First-principles data

* thortveitite-type YPS, (110) slab, 16.1-Å-thick slab: DFT (PBEsol) electron affinity 2.11 eV
* rhombohedral SbI3 (R-3), sheet, 1 layer: hybrid DFT (HSE06) electron affinity 3.81 eV
* dithallium oxide, two-dimensional crystal: DFT (r2SCAN) electron affinity 3.75 eV
* SnSSe (Pm), sheet, 2 layers: PBE+D3(BJ) electron affinity 5.28 eV
* CuCaP (P6<sub>3</sub>/mmc), (11-20) slab, 8.1-Å-thick slab: DFT (PBEsol) electron affinity 3.00 eV
* Sn<sub>2</sub>S<sub>3</sub>Se (P2<sub>1</sub>/m), two-dimensional crystal, thickness 1 layer: r²SCAN+D3(BJ) electron affinity 5.15 eV
* BiTlSSe (C2/m), (100) slab, 7.5-Å-thick slab: DFT (PBE) electron affinity 3.48 eV
* Ga2AlAsSb2 (Imm2), (100) surface, 4.3 Å film: DFT (PBE) electron affinity 4.09 eV
* GeSiO<sub>4</sub> (I4<sub>1</sub>md), (110) slab, 6.5-Å-thick slab: DFT (PBEsol) electron affinity 5.46 eV
* zincblende SiGe, (110) slab, 15.9 Å slab, dangling bonds saturated with H: HSE06@PBE electron affinity 3.27 eV
* CdPbTe<sub>2</sub> (R-3m), (11-20) slab, 9.0-Å-thick slab: DFT (PBE) electron affinity 4.06 eV
* PtSnSe<sub>4</sub>, two-dimensional crystal, biaxial strain ε<sub>∥</sub> = -2%: DFT (PBEsol) electron affinity 4.61 eV
* ZnCdO<sub>2</sub> (P3m1), (11-20) slab, 6.8-Å-thick slab: HSE03 electron affinity 4.47 eV
* beta-gallium sesquioxide, (100) slab, 17.9-Å-thick slab: PBEsol+D3 electron affinity 4.84 eV [lab value: electron affinity 4 eV (single crystal, (100) face, photoemission spectroscopy)]
* In<sub>2</sub>SeS (P3m1), two-dimensional crystal, N = 3 layers: HSE06@PBE (remark: doubtful) electron affinity 4.67 eV
* lanthanum aluminium oxide (I4/mcm), (100) slab, 8.1-Å-thick slab: DFT (LDA) electron affinity 2.89 eV
* Ga<sub>5</sub>InSe<sub>6</sub> (Cm), two-dimensional crystal, N = 2 layers: PBE+D3(BJ) (remark: doubtful) electron affinity 4.10 eV
* sphalerite-type zinc telluride, (110) slab, 10.6-Å-thick slab: HSE06@PBE electron affinity 3.09 eV [lab value: ZnTe (F-43m): electron affinity 3.5 eV (approximate value)]
* BiSbSe2Te (R-3m), sheet, 2 layers: HSE06@PBE electron affinity 4.57 eV
* CNH<sub>6</sub>F (R3m), two-dimensional crystal, N = 2 layers: PBE+D3(BJ) (remark: doubtful) electron affinity 4.94 eV
* α-germanium(II) selenide (Pnma), two-dimensional crystal, N = 2 layers: DFT (PBEsol) electron affinity 3.62 eV [lab value: GeSe (Pnma): electron affinity 4.27 eV (ionisation energy less the band gap)]
* AlBN<sub>2</sub> (R3m), (11-20) slab, 14.2-Å-thick slab: DFT (PBE) (remark: doubtful: the cells may differ in a second way, such as a distortion that only some of them made, so their differences needn't come from the stated change) electron affinity 2.42 eV
* Ga<sub>2</sub>TeSe (P-3m1), two-dimensional crystal, thickness 1 layer: optB86b-vdW (remark: doubtful) electron affinity 4.01 eV
* Zn<sub>4</sub>MgS<sub>5</sub> (R3m), (11-20) slab, 3.8-Å-thick slab: PBEsol+D3(BJ) electron affinity 2.82 eV